formula	symmetry	system	theory	remark	result	measured
orthorhombic Ag2ScSbSe4	Cmme	-	r2SCAN meta-GGA	-	calculated band gap 0.00 eV	-
monoclinic C18H8N4Te2	C2/m	-	r²SCAN+D3(BJ)	-	shortest distance from N to its first shell of neighbours 1.303 Å; longest distance from N to its first shell of neighbours 1.364 Å	-
orthorhombic bismuth (Bi)	Pnma	-	DFT (PBEsol)	-	lattice constant a 6.376 Å; lattice constant b 4.596 Å; lattice constant c 4.536 Å; density 10.44 g/cm³; mean distance to the nearest neighbour 3.212 Å; shortest distance from Bi to its first shell of neighbours 3.212 Å	Bi (R-3m): density 9.78 g/cm³ (printed as specific gravity)
Rb4NaI5	Immm	-	DFT (PBEsol)	-	transverse speed of sound in a polycrystal 1.236 km/s; elastic Debye temperature 115.1 K	-
orthorhombic NbCo6Ag5	Cmmm	-	HSE06 hybrid DFT	doubtful	volume 15.3 Å³ per atom	-
rhombohedral NaTbSe2	R-3m	(11-20) in-plane biaxial strain of +1.5%	MACE-MPA-0 (machine-learned potential)	-	volume 27.0 Å³ per atom	-
PtPd2Zn6	C2/m	-0.75% biaxial strain in the (001) plane	DFT-LDA	-	calculated band gap 0.00 eV	-
trigonal ordered HfS0.5Se1.5	P3m1	(0001) in-plane biaxial strain of -2%	HSE06 hybrid DFT	-	calculated smallest direct gap 1.923 eV	unstrained HfS0.5Se1.5 (alloy, P-3m1): band gap 1.35 eV (300 K, optical absorption edge)
trigonal ZrMoSi2C4	P3m1	P3m1-ordered, unlike-pair fraction 30%	r²SCAN+D3(BJ)-ATM	-	energy relative to the P3m1 order with 40% unlike pairs -47.26 meV/atom	-
tetragonal YBa2Ag3O6	P4/mmm	12 GPa	r2SCAN meta-GGA	-	density of states within about 0.4 eV of the Fermi level 0.097 states/eV per atom	-
trigonal HfPdNiAl	P-3m1	-	DFT (PBEsol)	-	volume 15.3 Å³ per atom	-
orthorhombic Sr2Mg2SiGe	Ima2	-	TM	doubtful: it includes the strain energy of another functional's geometry	energy relative to the P4mm order 0.213 meV/atom	-